Hg4S2SeTe (space group Pmm2), I substituting for Se, 1 in 4
functional: r²SCAN
lattice constant a: 4.397 Å
lattice constant b: 8.752 Å
lattice constant c: 6.221 Å
mean distance from the doped site to its 4 nearest neighbours: 3.099 Å
change in volume per atom: 2.785 %

BaInAuGe2 (space group I4mm, No. 107)
functional: r²SCAN
lattice constant a: 4.787 Å
lattice constant c: 10.76 Å

ScCu2Al (space group Fm-3m, No. 225)
functional: r²SCAN
lattice constant a: 6.164 Å
experiment: a = 6.199 Å

A15 V3Co, Bi-on-vanadium substitution, on 1 of 24 sublattice sites
functional: r²SCAN
lattice constant a: 4.655 Å
mean distance from the doped site to its 14 nearest neighbours: 2.788 Å
change in volume per atom: 2.578 %

L11 PtCu, Li-on-Cu substitution, on 1 of 16 sublattice sites
functional: GGA-PBEsol
lattice constant a: 2.703 Å
lattice constant c: 12.65 Å
mean distance from the doped site to its 12 nearest neighbours: 2.669 Å
change in volume per atom: -0.044 %

Cu2GeS2Se (space group Imm2, No. 44), Sb-on-Ge substitution, on 1 of 5 sublattice sites
functional: r²SCAN
lattice constant a: 3.923 Å
lattice constant b: 11.29 Å
lattice constant c: 5.362 Å
mean distance from the doped site to its 4 nearest neighbours: 2.614 Å
change in volume per atom: 2.367 %

Ag3Cu (space group P4/nmm, No. 129), Au-on-Cu substitution, 25% Au substitution
functional: r²SCAN
lattice constant a: 2.877 Å
lattice constant c: 15.67 Å
mean distance from the doped site to its 13 nearest neighbours: 2.810 Å
change in volume per atom: 2.566 %

Co7Ni2Cu (space group P3m1, No. 156), Ru-on-Co substitution (site 4 of 7), 14.3% Ru substitution
functional: r²SCAN
lattice constant a: 2.514 Å
lattice constant c: 20.41 Å
mean distance from the doped site to its 12 nearest neighbours: 2.547 Å
change in volume per atom: 4.102 %

Ga7BAs4Sb4 (space group P1, No. 1), Ge-on-As substitution (site 1 of 4), on 1 of 8 sublattice sites
functional: r²SCAN
lattice constant a: 4.066 Å
lattice constant b: 7.069 Å
lattice constant c: 14.32 Å
mean distance from the doped site to its 4 nearest neighbours: 2.407 Å
change in volume per atom: -0.124 %

WNi2Cu (space group P4/mmm)
functional: r²SCAN
lattice constant a: 2.653 Å
lattice constant c: 6.852 Å
density: 12.56 g/cm³
mean distance to the nearest neighbour: 2.509 Å
shortest distance between two atoms: 2.478 Å

Ba2InGaO5 (space group Ima2, No. 46)
functional: GGA-PBEsol
lattice constant a: 15.45 Å
lattice constant b: 6.115 Å
lattice constant c: 5.913 Å

Ag4GeSb3Te8 (space group R-3m, No. 166)
functional: r²SCAN
lattice constant a: 8.575 Å
lattice constant c: 20.79 Å

Hf3SSe3Te2 (space group P3m1, No. 156), Cl-on-S substitution, on 1 of 4 sublattice sites
functional: r2SCAN+D3(BJ)
lattice constant a: 3.793 Å
lattice constant c: 19.18 Å
mean distance from the doped site to its 3 nearest neighbours: 2.715 Å
change in volume per atom: 0.143 %

In2Ga2BAs5 (space group R3m, No. 160)
functional: r²SCAN
lattice constant a: 4.020 Å
lattice constant c: 49.82 Å
density: 5.391 g/cm³
mean distance to the nearest neighbour: 2.383 Å
shortest distance between two atoms: 2.051 Å

Cu2SnCl6, Pd-on-Cu substitution in a sheet, on 1 of 8 sublattice sites
functional: r²SCAN
lattice constant a: 6.438 Å
height between the outermost atoms: 2.906 Å
mean distance from the doped site to its 3 nearest neighbours: 2.600 Å
change in area per atom: 0.836 %

karrooite (MgTi2O5) (space group Cmcm, No. 63), Ge-on-Mg substitution, on 1 of 6 sublattice sites
functional: r²SCAN
lattice constant a: 3.730 Å
lattice constant b: 9.784 Å
lattice constant c: 10.08 Å
mean distance from the doped site to its 6 nearest neighbours: 2.181 Å
change in volume per atom: 1.333 %